Calculations on SnSi5Ge6 (P3m1) with GFN1-xTB (tight binding) yield an average volume per atom of 23.9 Å3/atom.
Calculations on silver (R-3m) (+3% uniaxial strain parallel to [1-100]) with DFT (LDA) yield an average volume per atom of 16.5 Å3/atom. In experiments on unstrained Ag (Fm-3m), the volume is 17.06 Å³/atom (diffraction).
With GFN1-xTB (tight binding), we obtain for ordered Si0.5Ge0.5 (Pmm2) ((001) plane strained biaxially by -1.5%) an average volume per atom of 22.8 Å3/atom.
Calculations on ordered Cd0.5Mg0.5S (P3m1) with SevenNet-l3i5 (machine-learned potential) yield an average volume per atom of 24.7 Å3/atom.